Experimentally, Ag3Sn (Pmmn) has a volume of 18.49 Å³/atom (diffraction). According to r2SCAN, epsilon-Ag3Sn in Pmmn, no. 59 has a volume of 19 Å³ per atom.
At the PET-MAD-S 1.6 (machine-learned potential) level, V4C2SnGe in P-3m1 (2 + 2 superlattice) shows a volume of 13 Å³ per atom.
At the r2SCAN level, Cu3Ag3Sn2 in Pmm2, no. 25 (SL with (m, n) = (1, 1)) shows a volume of 17 Å³ per atom.
According to PBEsol, Sc2NiPd in P4/mmm, no. 123 (SL with (m, n) = (2, 2)) has a volume of 16 Å³ per atom.
According to rev-vdW-DF2, WNbSe2S2 in P3m1 (4 + 4 superlattice) has a volume of 20 Å³ per atom.
At the PBEsol level, Zr2Ta2FeCo in P4212 (1 + 1 superlattice) shows a volume of 16 Å³ per atom.
At the PBEsol level, Mg2LiY in P4/mmm, no. 123 (SL with (m, n) = (1, 1)) shows a volume of 24 Å³ per atom.
At the PET-MAD-S 1.6 (machine-learned potential) level, PbSeS in P4/nbm, no. 125 (SL with (m, n) = (2, 2)) shows a volume of 26 Å³ per atom.